Sr2TiRuO6 (P4/mmm), (001) plane strained biaxially by +1.6% | PET-OMat-S (machine-learned potential) | average volume per atom: 12.6 Å³/atom
In2GaAsSb2 (P3m1) | DFT-LDA | average volume per atom: 29.7 Å³/atom
Ti5CoAl10 (P4mm) | GGA-PBEsol | average volume per atom: 15.1 Å³/atom
HfSi4C5 (R3m) | PET-MAD-S 1.6 (machine-learned potential) | average volume per atom: 11.4 Å³/atom
GeSSe (P3m1), ε_[11-20] = -2%, uniaxial | PBE+D3(BJ) | average volume per atom: 20.6 Å³/atom
Zn5S2SeTe2 (R3m) | GGA-PBEsol | average volume per atom: 23.2 Å³/atom
YTlOSe (Pmm2), -0.8% biaxial strain in the (010) plane | GGA-PBE | average volume per atom: 29.3 Å³/atom
ScAl3C3 (P6_3/mmc) | MACE-MPA-0 (machine-learned potential) | average volume per atom: 11.6 Å³/atom; vs experiment: volume = 11.68 Å³/atom (diffraction)
Cr2AlNbS6 (R3) | GGA-PBEsol | average volume per atom: 17.0 Å³/atom
Mg3F2Br4 (I4/mmm), -1.2% biaxial strain in the (001) plane | RPBE | average volume per atom: 27.0 Å³/atom
SiSn (P6_3/mmc) | PET-OMat-S (machine-learned potential) | average volume per atom: 23.3 Å³/atom
tantalum(V) nitride (Imm2) | DFT-LDA | average volume per atom: 11.2 Å³/atom; vs experiment: Ta3N5 (Cmcm): volume = 12.82 Å³/atom (diffraction)